Relaxed structures from a DFT study of interstitial Fe in ZnS (F-43m)

They can include metastable forms and reference structures, such as a clean host or a free molecule. Learned potentials proposed many of the starting structures, and made any amorphous part.

A periodic cell (FeS27Zn27, atomic moments summing to 2 μB), relaxed in r2SCAN:
55
Lattice="-8.0852 0 8.0852 0 8.0852 8.0852 -8.0852 8.0852 0" pbc="T T T"
Zn -5.342 5.307 0.074
Zn -2.726 5.344 2.695
Zn -5.4 8.068 2.713
Zn -8.106 10.737 2.698
S -4.059 4.02 4.056
S -6.755 6.709 4.051
S -9.457 9.394 4.052
Zn -8.097 2.754 5.383
Zn -5.409 5.38 5.401
Zn -2.723 8.036 5.437
Zn -8.104 8.063 5.401
Zn -10.828 10.723 5.392
Zn -5.398 10.75 5.396
Zn -8.154 13.306 5.401
S -9.457 6.712 6.746
S -12.165 9.4 6.742
S -6.753 9.405 6.744
S -6.742 4.034 6.754
S -4.07 6.703 6.762
S -9.498 12.035 6.76
Zn -8.108 5.377 8.092
Zn -10.811 8.068 8.087
Zn -5.407 8.07 8.089
Zn -13.504 10.751 8.097
Zn -8.101 10.752 8.087
Zn -2.727 10.766 8.119
Zn -10.795 13.452 8.092
Zn -8.134 16.124 8.174
S -9.441 4.01 9.444
S -6.742 6.709 9.424
S -14.843 9.391 9.45
S -9.469 9.426 9.417
S -4.06 9.403 9.444
S -12.161 12.092 9.447
S -6.766 12.099 9.44
S -12.131 6.709 9.458
S -9.48 14.782 9.476
Zn -8.079 8.104 10.708
Zn -10.809 10.759 10.793
Zn -5.396 10.786 10.772
Zn -13.506 13.45 10.793
Zn -8.105 13.461 10.794
Zn -10.813 16.143 10.804
S -9.438 6.755 12.022
S -12.132 9.394 12.148
S -6.761 9.453 12.108
S -14.843 12.067 12.129
S -9.467 12.124 12.122
S -12.159 14.795 12.129
Zn -5.418 8.08 13.452
Zn -10.81 13.466 13.484
Fe -8.288 7.586 13.856
S -9.437 9.497 14.806
S -12.131 12.084 14.83
S -14.679 14.759 14.873

A periodic cell (FeS27Zn27, atomic moments summing to 2 μB), relaxed in r2SCAN with forces of up to 0.18 eV/Å left:
55
Lattice="-8.0852 0 8.0852 0 8.0852 8.0852 -8.0852 8.0852 0" pbc="T T T"
Zn -0.001 2.665 2.663
Zn -2.726 5.271 2.655
Zn -5.459 8.052 2.674
S -4.042 3.985 4.045
S -6.755 6.719 4.044
S -9.422 9.4 4.024
Zn -8.075 2.69 5.384
Zn -10.778 5.388 5.391
Zn -5.382 5.377 5.359
Zn -13.458 8.072 5.384
Zn -8.098 8.06 5.385
Zn -10.779 10.736 5.374
Zn -5.43 10.751 5.369
Zn -8.095 13.422 5.363
S -6.72 4.024 6.732
S -9.424 6.719 6.739
S -4.034 6.717 6.699
S -12.109 9.405 6.736
S -6.744 9.4 6.727
S -9.436 12.089 6.717
Zn -5.498 13.34 7.956
Zn -8.076 5.376 8.072
Zn -2.684 5.393 8.051
Zn -10.758 8.076 8.085
Zn -5.37 8.066 8.053
Zn -13.463 10.759 8.071
Zn -8.077 10.772 8.065
S -12.223 6.624 9.217
S -9.423 3.995 9.396
S -6.708 6.715 9.401
S -14.831 9.407 9.403
S -4.029 9.404 9.402
S -12.12 12.133 9.393
S -6.747 12.085 9.435
S -9.423 14.809 9.409
S -9.409 9.44 9.455
Fe -11.142 7.664 10.753
Zn -7.988 8.095 10.761
Zn -5.366 10.754 10.757
Zn -10.761 10.859 10.765
Zn -13.465 13.463 10.765
Zn -8.085 13.476 10.766
Zn -10.775 16.153 10.763
S -9.338 6.757 12.081
S -6.7 9.436 12.133
S -12.085 9.502 12.1
S -14.826 12.097 12.09
S -9.406 12.14 12.135
S -12.12 14.799 12.117
Zn -10.793 8.055 13.42
S -9.431 9.402 14.78
S -12.13 12.069 14.766
S -14.844 14.786 14.765
Zn -8.085 8.071 16.127
Zn -10.773 10.749 16.127

A periodic cell (FeS27Zn27, charge +1, atomic moments summing to 2.9 μB), relaxed in r2SCAN:
55
Lattice="-8.0852 0 8.0852 0 8.0852 8.0852 -8.0852 8.0852 0" pbc="T T T"
Zn -2.607 2.572 0.045
Zn -5.358 5.41 0.082
Zn -0.049 2.568 2.602
Zn -5.367 2.693 2.681
S -4.011 4.022 4.016
S -6.714 6.709 4.022
S -9.429 9.389 4.035
Zn -5.381 10.577 5.344
Zn -5.367 0.082 5.369
Zn -8.056 2.692 5.376
Zn -2.679 2.692 5.369
Zn -10.642 5.407 5.381
Zn -5.364 5.37 5.365
Zn -0.081 5.406 5.361
Zn -8.054 8.061 5.36
S -6.715 4.028 6.719
S -4.02 6.709 6.718
S -9.377 6.751 6.742
S -12.092 9.43 6.732
S -6.729 9.391 6.73
S -9.41 12.107 6.719
Zn -5.375 2.691 8.058
Zn -8.062 5.365 8.065
Zn -10.746 8.093 8.075
Zn -5.358 8.062 8.055
Zn -8.057 10.781 8.061
Zn -10.76 13.459 8.059
S -9.411 4.01 9.414
S -6.733 6.747 9.384
S -12.081 6.751 9.437
S -14.783 9.388 9.398
S -9.401 9.434 9.409
S -4.031 9.391 9.432
S -12.102 12.105 9.404
S -6.713 12.11 9.415
S -9.407 14.792 9.41
Zn -5.37 5.404 10.65
Zn -8.069 8.089 10.749
Zn -10.743 16.154 10.743
Zn -10.758 5.371 10.759
Zn -13.457 8.058 10.769
Zn -10.746 10.783 10.75
Zn -8.058 13.459 10.761
S -14.927 12.163 11.976
S -9.433 6.749 12.085
S -12.08 9.395 12.082
S -6.728 9.431 12.096
S -9.4 12.107 12.108
S -12.13 14.793 12.138
Zn -10.768 8.059 13.458
Fe -13.441 12.979 13.45
S -9.396 9.39 14.786
S -14.774 14.798 14.776
S -11.975 12.164 14.927
Zn -16.162 16.16 16.161

A periodic cell (FeS64Zn64, charge +2, atomic moments summing to 3.7 μB), relaxed in r2SCAN:
129
Lattice="-10.7802 0 10.7802 0 10.7802 10.7802 -10.7802 10.7802 0" pbc="T T T"
Zn -5.393 2.728 2.703
Zn -8.083 5.392 2.697
Zn -2.701 5.394 2.694
Zn -10.748 8.086 2.708
Zn -13.463 10.797 2.712
Zn -10.781 13.478 2.701
S -6.74 6.739 4.045
S -12.127 12.131 4.049
S -4.04 4.043 4.05
S -9.43 9.44 4.051
Zn -8.093 2.699 5.395
Zn -2.694 2.697 5.393
Zn -5.394 5.391 5.37
Zn -0.002 5.39 5.392
Zn -13.476 8.083 5.416
Zn -8.089 8.085 5.372
Zn -16.173 10.787 5.423
Zn -10.782 10.786 5.392
Zn -8.09 13.477 5.391
S -6.728 4.042 6.74
S -4.029 6.721 6.726
S -9.441 6.752 6.738
S -12.133 9.439 6.734
S -6.756 9.452 6.725
S -14.82 12.132 6.742
S -9.438 12.132 6.738
S -12.127 14.822 6.739
Zn -5.399 8.083 7.929
Zn -8.175 5.311 8.006
Zn -13.478 5.392 8.087
Zn -16.171 8.086 8.095
Zn -10.817 8.084 8.078
Zn -18.864 10.781 8.088
Zn -13.481 10.778 8.09
Zn -8.102 10.796 8.072
Zn -16.175 13.454 8.087
Zn -10.783 13.478 8.084
Zn -13.465 16.159 8.075
S -9.441 4.039 9.449
S -12.134 6.737 9.435
S -6.748 6.746 9.443
S -14.824 9.432 9.434
S -4.033 9.424 9.445
S -9.466 9.455 9.409
S -17.52 12.126 9.437
S -12.133 12.133 9.429
S -6.758 12.149 9.413
S -14.809 14.809 9.419
S -9.433 14.821 9.428
S -12.102 17.496 9.414
Zn -13.475 2.723 10.779
Zn -16.17 5.4 10.781
Zn -10.816 5.384 10.779
Zn -18.858 8.086 10.782
Zn -13.486 8.086 10.781
Zn -8.286 8.086 10.778
Fe -5.392 8.108 10.792
Zn -21.529 10.791 10.782
Zn -16.172 10.774 10.782
Zn -10.819 10.789 10.784
Zn -5.39 10.958 10.781
Zn -18.869 13.457 10.781
Zn -13.477 13.455 10.785
Zn -8.088 13.506 10.783
Zn -16.175 16.019 10.781
Zn -10.749 16.167 10.785
Zn -13.279 18.869 10.786
S -12.131 4.038 12.137
S -14.823 6.736 12.131
S -17.518 9.432 12.131
S -12.135 9.432 12.13
S -6.751 9.426 12.115
S -20.211 12.133 12.137
S -14.826 12.126 12.131
S -9.443 12.135 12.113
S -17.535 14.808 12.149
S -12.125 14.821 12.116
S -6.737 14.826 12.13
S -14.816 17.527 12.125
S -9.429 17.518 12.133
S -9.464 6.715 12.151
S -4.026 12.149 12.152
S -12.099 20.236 12.156
Zn -16.171 8.086 13.471
Zn -10.818 8.088 13.485
Zn -18.862 10.779 13.474
Zn -13.48 10.78 13.476
Zn -16.171 13.454 13.482
Zn -10.785 13.48 13.484
Zn -18.88 16.159 13.49
Zn -8.194 10.885 13.58
Zn -13.391 16.09 13.561
Zn -16.177 18.875 13.643
S -12.133 6.732 14.83
S -14.826 9.433 14.824
S -9.443 9.416 14.833
S -17.524 12.13 14.827
S -12.129 12.126 14.824
S -6.725 12.132 14.831
S -20.217 14.822 14.828
S -14.835 14.821 14.828
S -9.433 14.822 14.825
S -17.536 17.501 14.843
S -12.124 17.532 14.829
S -14.807 20.234 14.844
Zn -16.171 10.786 16.148
Zn -13.477 8.089 16.15
Zn -10.785 10.788 16.175
Zn -13.47 13.476 16.172
Zn -16.169 16.169 16.197
Zn -10.781 16.166 16.172
Zn -18.869 18.869 16.201
S -12.126 9.417 17.519
S -14.837 12.13 17.519
S -9.433 12.126 17.52
S -17.522 14.822 17.516
S -12.129 14.822 17.52
S -20.213 17.511 17.519
S -14.824 17.517 17.523
S -17.518 20.212 17.524
Zn -13.387 10.871 18.78
Zn -16.169 13.506 18.862
Zn -10.781 13.476 18.862
Zn -18.861 16.174 18.87
Zn -21.529 18.87 18.863
S -12.125 12.131 20.231
S -14.824 14.826 20.215
S -17.519 17.516 20.214
S -20.209 20.214 20.218

A periodic cell (FeS64Zn64, atomic moments summing to 2 μB), relaxed in r2SCAN:
129
Lattice="-10.7802 0 10.7802 0 10.7802 10.7802 -10.7802 10.7802 0" pbc="T T T"
Zn -2.7 2.705 0.004
Zn -5.335 5.351 0.033
Zn -8.12 8.125 0.055
Zn -2.697 0.011 2.696
Zn -5.394 2.701 2.698
Zn -0.006 2.704 2.698
Zn -8.089 5.397 2.693
Zn -10.788 8.095 2.696
Zn -5.394 8.09 2.695
Zn -8.09 10.788 2.697
S -4.042 4.045 4.042
S -6.739 6.74 4.042
S -9.436 9.438 4.043
S -12.129 12.133 4.048
Zn -0.021 5.359 5.34
Zn -5.358 0.031 5.353
Zn -8.088 2.703 5.388
Zn -2.698 2.701 5.394
Zn -10.779 5.396 5.384
Zn -5.391 5.394 5.389
Zn -13.455 8.086 5.377
Zn -8.088 8.09 5.389
Zn -2.697 8.089 5.391
Zn -10.783 10.782 5.392
Zn -8.08 13.444 5.372
S -6.74 4.046 6.738
S -9.434 6.74 6.737
S -4.043 6.74 6.738
S -12.129 9.434 6.737
S -6.737 9.434 6.737
S -14.819 12.132 6.74
S -9.433 12.125 6.735
S -12.129 14.825 6.737
Zn -8.044 16.047 8.044
Zn -8.11 0.085 8.106
Zn -10.792 2.715 8.083
Zn -5.39 2.702 8.085
Zn -13.458 5.389 8.081
Zn -8.088 5.395 8.086
Zn -2.696 5.395 8.086
Zn -10.781 8.088 8.084
Zn -5.391 8.089 8.086
Zn -0.068 8.122 8.113
Zn -13.476 10.779 8.088
Zn -8.086 10.78 8.085
Zn -2.703 10.789 8.086
Zn -5.376 13.446 8.08
Zn -10.78 13.476 8.082
S -9.437 4.049 9.435
S -12.127 6.738 9.432
S -6.738 6.739 9.433
S -14.828 9.427 9.423
S -9.434 9.434 9.432
S -4.045 9.438 9.435
S -12.126 12.127 9.428
S -6.736 12.124 9.433
S -14.82 14.823 9.432
S -9.43 14.817 9.429
S -17.514 12.153 9.454
S -12.146 17.52 9.451
Zn -10.81 0.053 10.801
Zn -8.087 2.712 10.787
Zn -10.781 5.398 10.782
Zn -5.387 5.394 10.778
Zn -13.477 8.09 10.776
Zn -8.086 8.088 10.779
Zn -2.7 8.094 10.787
Zn -16.171 10.779 10.777
Zn -10.781 10.784 10.78
Zn -5.394 10.781 10.783
Zn -13.472 13.475 10.779
Zn -8.083 13.475 10.78
Zn -10.778 16.179 10.777
S -12.131 4.051 12.129
S -14.815 6.744 12.135
S -9.432 6.74 12.128
S -12.127 9.432 12.126
S -6.739 9.433 12.129
S -17.517 9.455 12.144
S -20.214 12.147 12.139
S -14.82 12.128 12.124
S -9.43 12.127 12.127
S -4.049 12.133 12.128
S -17.511 14.824 12.123
S -12.125 14.823 12.123
S -6.739 14.822 12.132
S -14.817 17.518 12.121
S -9.452 17.523 12.142
S -12.134 20.226 12.131
Zn -13.477 5.398 13.479
Zn -8.082 5.388 13.457
Zn -10.776 8.091 13.478
Zn -5.382 8.086 13.456
Zn -13.473 10.784 13.473
Zn -8.089 10.778 13.477
Zn -16.168 13.476 13.473
Zn -10.781 13.476 13.471
Zn -13.475 16.171 13.473
S -12.133 6.743 14.816
S -14.82 9.433 14.818
S -9.421 9.424 14.83
S -17.511 12.116 14.811
S -12.125 12.127 14.82
S -6.743 12.135 14.816
S -20.197 14.817 14.817
S -14.818 14.819 14.816
S -9.435 14.824 14.818
S -17.492 17.499 14.779
S -12.122 17.519 14.813
S -14.817 20.207 14.816
Zn -18.817 18.834 16.116
Zn -16.169 10.777 16.166
Zn -10.777 10.778 16.168
Zn -13.475 13.476 16.166
Zn -16.176 16.177 16.175
S -12.149 9.457 17.514
S -14.816 12.118 17.508
S -9.458 12.155 17.512
S -17.483 14.752 17.481
S -12.126 14.826 17.507
S -20.343 17.543 17.516
S -14.776 17.499 17.488
S -17.539 20.331 17.529
Fe -18.533 18.43 18.57
Zn -16.102 18.844 18.81
S -12.145 12.149 20.208
S -14.818 14.817 20.196
S -20.241 20.258 20.231
S -17.509 17.535 20.354

A periodic cell (FeS64Zn64, charge +1, atomic moments summing to 2.8 μB), relaxed in r2SCAN:
129
Lattice="-10.7802 0 10.7802 0 10.7802 10.7802 -10.7802 10.7802 0" pbc="T T T"
Zn -2.681 2.683 0.005
Zn -10.79 10.794 0.03
Zn -5.308 5.312 0.073
Zn -8.078 8.078 0.142
Zn -2.685 0.005 2.688
Zn -5.384 2.698 2.698
Zn -0.003 2.688 2.689
Zn -8.083 5.39 2.718
Zn -2.694 5.387 2.699
Zn -10.793 8.091 2.731
Zn -5.387 8.087 2.718
Zn -8.087 10.797 2.731
S -4.043 4.044 4.046
S -12.128 12.129 4.045
S -6.738 6.739 4.051
S -9.435 9.436 4.058
Zn -5.312 0.075 5.313
Zn -0.061 5.323 5.317
Zn -8.084 2.711 5.392
Zn -2.695 2.699 5.388
Zn -10.78 5.394 5.398
Zn -5.389 5.392 5.393
Zn -13.472 8.094 5.402
Zn -8.085 8.088 5.4
Zn -2.708 8.086 5.392
Zn -10.784 10.786 5.399
Zn -5.391 10.782 5.399
Zn -8.091 13.474 5.401
S -6.738 4.046 6.741
S -9.435 6.739 6.744
S -4.045 6.738 6.741
S -12.131 9.437 6.748
S -6.738 9.435 6.744
S -14.817 12.14 6.748
S -9.436 12.132 6.747
S -12.135 14.821 6.745
Zn -8.084 0.107 8.078
Zn -10.788 2.716 8.092
Zn -5.39 2.712 8.086
Zn -13.469 5.398 8.094
Zn -8.086 5.396 8.088
Zn -2.708 5.392 8.085
Zn -16.092 8.111 8.086
Zn -10.779 8.09 8.09
Zn -5.394 8.088 8.088
Zn -0.106 8.084 8.079
Zn -13.467 10.791 8.09
Zn -8.087 10.781 8.09
Zn -2.712 10.79 8.092
Zn -10.785 13.473 8.088
Zn -5.395 13.47 8.094
Zn -8.089 16.094 8.103
S -9.435 4.049 9.438
S -12.131 6.744 9.439
S -6.74 6.739 9.437
S -14.82 9.45 9.447
S -9.436 9.437 9.438
S -4.048 9.435 9.438
S -12.131 12.134 9.439
S -6.743 12.131 9.439
S -14.824 14.825 9.437
S -9.448 14.82 9.449
S -17.509 12.145 9.45
S -12.146 17.509 9.452
Zn -8.088 2.715 10.788
Zn -10.784 5.395 10.784
Zn -5.394 5.396 10.781
Zn -13.473 8.088 10.785
Zn -8.087 8.09 10.78
Zn -2.712 8.091 10.789
Zn -16.166 10.794 10.795
Zn -10.782 10.785 10.78
Zn -5.394 10.785 10.784
Zn -13.479 13.481 10.783
Zn -8.086 13.475 10.786
Zn -10.791 16.169 10.795
S -12.127 4.041 12.131
S -14.816 6.746 12.145
S -9.438 6.744 12.13
S -12.137 9.442 12.126
S -6.744 9.438 12.131
S -20.2 12.12 12.127
S -14.824 12.136 12.136
S -9.44 12.136 12.128
S -4.041 12.127 12.131
S -17.519 14.83 12.135
S -12.136 14.825 12.136
S -6.744 14.817 12.144
S -14.83 17.519 12.135
S -12.119 20.202 12.127
S -17.505 9.461 12.165
S -9.461 17.505 12.167
Zn -8.092 5.398 13.467
Zn -10.794 8.092 13.459
Zn -5.397 8.094 13.468
Zn -13.48 10.785 13.478
Zn -8.089 10.795 13.462
Zn -16.173 13.484 13.481
Zn -10.783 13.482 13.478
Zn -13.481 16.176 13.481
S -12.136 6.748 14.819
S -14.822 9.438 14.83
S -9.461 9.459 14.802
S -17.513 12.14 14.839
S -12.139 12.139 14.822
S -6.747 12.139 14.817
S -20.205 14.811 14.812
S -14.831 14.832 14.832
S -9.437 14.823 14.829
S -17.521 17.52 14.823
S -12.14 17.515 14.84
S -14.81 20.207 14.812
Zn -8.107 8.112 16.064
Zn -10.798 10.799 16.163
Zn -13.482 13.484 16.174
Zn -16.175 16.177 16.173
S -12.149 9.454 17.508
S -14.827 12.135 17.523
S -9.455 12.149 17.508
S -17.517 14.828 17.525
S -12.136 14.829 17.522
S -20.281 17.509 17.486
S -14.829 17.519 17.525
S -17.51 20.293 17.468
Fe -18.707 18.73 18.775
S -12.112 12.114 20.212
S -14.805 14.806 20.211
S -20.176 20.176 20.191
S -17.497 17.494 20.334

A periodic cell (FeS64Zn64, charge +3, atomic moments summing to 4.5 μB), relaxed in r2SCAN:
129
Lattice="-10.7802 0 10.7802 0 10.7802 10.7802 -10.7802 10.7802 0" pbc="T T T"
Zn -2.694 2.694 0.005
Zn -5.244 5.244 0.14
Zn -0.149 0.149 0.15
Zn -8.085 8.086 0.225
Zn -2.693 0.003 2.695
Zn -5.381 2.694 2.693
Zn -0.003 2.694 2.695
Zn -8.08 5.383 2.736
Zn -2.693 5.381 2.693
Zn -10.783 8.085 2.737
Zn -5.383 8.08 2.736
Zn -8.085 10.783 2.737
S -4.04 4.037 4.042
S -6.737 6.735 4.049
S -9.429 9.427 4.049
S -12.125 12.123 4.041
Zn -5.239 0.147 5.24
Zn -0.144 5.24 5.241
Zn -8.08 2.735 5.384
Zn -2.692 2.693 5.383
Zn -10.772 5.394 5.395
Zn -5.39 5.389 5.391
Zn -13.43 8.085 5.385
Zn -8.084 8.083 5.404
Zn -2.735 8.08 5.385
Zn -10.777 10.777 5.391
Zn -5.394 10.772 5.395
Zn -8.085 13.43 5.385
S -6.737 4.044 6.739
S -9.431 6.732 6.736
S -4.047 6.735 6.739
S -12.118 9.426 6.739
S -6.734 9.429 6.736
S -9.428 12.116 6.739
S -14.815 12.127 6.761
S -12.129 14.813 6.76
Zn -8.085 0.222 8.085
Zn -10.783 2.735 8.086
Zn -5.383 2.735 8.082
Zn -13.43 5.383 8.086
Zn -8.083 5.402 8.085
Zn -2.734 5.383 8.082
Zn -15.942 8.085 8.084
Zn -10.762 8.082 8.083
Zn -5.402 8.083 8.085
Zn -0.223 8.085 8.085
Zn -13.43 10.783 8.083
Zn -8.082 10.762 8.083
Zn -2.735 10.783 8.087
Zn -10.783 13.43 8.082
Zn -5.383 13.43 8.086
Zn -8.084 15.942 8.084
S -9.428 4.045 9.43
S -12.118 6.735 9.43
S -6.733 6.731 9.433
S -9.43 9.428 9.432
S -4.047 9.426 9.43
S -12.125 12.124 9.445
S -6.736 12.115 9.43
S -14.819 14.818 9.443
S -14.791 9.455 9.46
S -17.489 12.151 9.459
S -9.456 14.789 9.459
S -12.153 17.488 9.457
Zn -8.085 2.735 10.784
Zn -10.776 5.39 10.777
Zn -5.393 5.394 10.773
Zn -13.43 8.08 10.784
Zn -8.082 8.082 10.764
Zn -2.735 8.085 10.784
Zn -16.147 10.8 10.801
Zn -10.771 10.771 10.772
Zn -5.39 10.777 10.778
Zn -8.08 13.43 10.784
Zn -13.473 13.474 10.783
Zn -10.8 16.148 10.801
S -12.125 4.037 12.127
S -9.428 6.734 12.12
S -14.815 6.756 12.131
S -12.125 9.44 12.127
S -6.737 9.426 12.12
S -20.186 12.128 12.133
S -14.813 12.131 12.135
S -9.442 12.124 12.127
S -4.039 12.123 12.127
S -17.504 14.818 12.127
S -12.132 14.812 12.134
S -6.758 14.813 12.13
S -14.82 17.502 12.127
S -12.13 20.185 12.132
S -17.488 9.455 12.156
S -9.456 17.488 12.156
Zn -8.085 5.383 13.431
Zn -10.783 8.08 13.431
Zn -5.383 8.085 13.431
Zn -8.081 10.783 13.431
Zn -13.473 10.782 13.474
Zn -16.165 13.474 13.475
Zn -10.781 13.474 13.474
Zn -13.473 16.165 13.474
S -12.131 6.756 14.816
S -14.819 9.439 14.822
S -9.458 9.455 14.793
S -17.503 12.124 14.822
S -12.133 12.131 14.815
S -6.758 12.128 14.816
S -20.186 14.812 14.817
S -14.813 14.812 14.815
S -9.441 14.818 14.821
S -17.49 17.488 14.794
S -12.125 17.502 14.822
S -14.816 20.184 14.818
Zn -8.083 8.085 15.944
Zn -10.8 10.8 16.148
Zn -16.147 16.148 16.148
Zn -13.474 13.474 16.166
S -12.154 9.455 17.49
S -14.82 12.123 17.505
S -9.457 12.151 17.491
S -17.489 14.79 17.491
S -12.125 14.818 17.505
S -14.792 17.487 17.492
S -20.176 17.546 17.552
S -17.551 20.171 17.554
Fe -18.862 18.857 18.866
S -12.131 12.129 20.189
S -14.815 14.813 20.187
S -17.548 17.545 20.179
S -20.176 20.172 20.179

A periodic cell (FeS64Zn64, atomic moments summing to 2 μB), relaxed in r2SCAN:
129
Lattice="-10.7802 0 10.7802 0 10.7802 10.7802 -10.7802 10.7802 0" pbc="T T T"
Zn -8.085 8.085 0
Zn -5.381 2.705 2.691
Zn -8.083 5.391 2.693
Zn -2.705 5.388 2.699
Zn -8.084 10.775 2.695
Zn -10.805 13.431 2.694
S -4.043 4.039 4.046
S -6.736 6.736 4.042
S -9.434 9.43 4.043
S -12.143 12.11 4.048
Zn -8.086 2.697 5.389
Zn -10.781 5.39 5.388
Zn -5.391 5.39 5.39
Zn -8.084 8.085 5.389
Zn -2.706 8.082 5.393
Zn -10.786 10.774 5.391
Zn -8.086 13.443 5.4
Zn -13.478 13.472 5.393
S -6.737 4.038 6.737
S -9.432 6.735 6.737
S -4.044 6.733 6.739
S -12.132 9.428 6.741
S -6.734 9.434 6.733
S -14.83 12.124 6.738
S -9.444 12.116 6.741
S -12.132 14.817 6.739
Zn -10.776 2.697 8.083
Zn -13.464 5.397 8.09
Zn -8.084 5.389 8.082
Zn -2.697 5.387 8.085
Zn -16.172 8.085 8.085
Zn -10.78 8.084 8.084
Zn -5.381 8.089 8.077
Zn -18.863 10.777 8.086
Zn -13.478 10.783 8.085
Zn -8.084 10.788 8.072
Zn -16.172 13.473 8.088
Zn -10.784 13.475 8.085
Zn -8.088 16.165 8.101
Zn -10.795 18.86 8.109
S -9.43 4.039 9.434
S -12.124 6.734 9.436
S -6.719 6.734 9.412
S -14.82 9.427 9.433
S -4.04 9.439 9.427
S -9.437 9.456 9.406
S -17.519 12.12 9.433
S -12.128 12.124 9.433
S -6.744 12.142 9.417
S -14.829 14.821 9.435
S -9.441 14.823 9.435
S -12.139 17.512 9.441
Zn -8.062 8.114 10.701
Zn -16.168 5.394 10.779
Zn -10.811 5.356 10.774
Zn -5.393 5.396 10.785
Zn -13.468 8.088 10.784
Zn -2.694 8.09 10.775
Zn -16.167 10.779 10.778
Zn -10.782 10.776 10.783
Zn -5.38 10.818 10.752
Zn -18.865 13.465 10.776
Zn -13.477 13.474 10.777
Zn -8.085 13.491 10.769
Zn -10.785 16.171 10.783
Zn -10.778 21.556 10.779
S -9.432 6.778 12.014
S -12.134 4.03 12.141
S -14.819 6.735 12.127
S -17.516 9.43 12.126
S -12.118 9.423 12.136
S -6.731 9.465 12.101
S -20.212 12.118 12.126
S -14.82 12.123 12.128
S -4.035 12.134 12.124
S -9.438 12.153 12.101
S -17.519 14.805 12.125
S -12.133 14.82 12.127
S -6.733 14.825 12.123
S -14.812 17.519 12.109
S -9.433 17.515 12.127
S -12.127 20.213 12.125
Zn -5.362 8.103 13.449
Zn -8.068 10.862 13.45
Zn -16.168 8.084 13.474
Zn -10.806 8.051 13.51
Zn -13.469 10.775 13.47
Zn -2.696 10.779 13.472
Zn -16.167 13.469 13.476
Zn -10.782 13.479 13.473
Zn -18.907 16.026 13.506
Zn -13.478 16.176 13.47
Zn -10.781 18.866 13.473
Fe -8.277 7.619 13.848
S -12.152 6.721 14.84
S -14.819 9.43 14.821
S -9.427 9.529 14.782
S -17.515 12.121 14.822
S -12.125 12.124 14.82
S -6.717 12.146 14.825
S -14.807 14.806 14.82
S -9.432 14.822 14.821
S -12.13 17.516 14.821
S -14.814 20.224 14.817
S -20.253 14.741 14.852
S -17.346 17.492 14.868
Zn -10.773 5.391 16.163
Zn -16.166 10.778 16.166
Zn -10.806 10.79 16.196
Zn -5.392 10.773 16.166
Zn -13.464 13.47 16.167
Zn -16.108 16.093 16.247
Zn -13.478 18.869 16.164
Zn -18.909 18.838 16.254
S -12.131 9.42 17.524
S -14.82 12.127 17.512
S -9.43 12.124 17.52
S -17.531 14.803 17.53
S -12.126 14.821 17.519
S -14.808 17.517 17.531
S -17.525 20.207 17.519
S -20.247 17.494 17.568
Zn -13.473 10.784 18.863
Zn -16.162 13.475 18.866
S -12.121 12.125 20.211
S -14.818 14.827 20.211
S -17.519 17.514 20.213
S -20.213 20.209 20.212
Zn -13.473 13.475 21.554
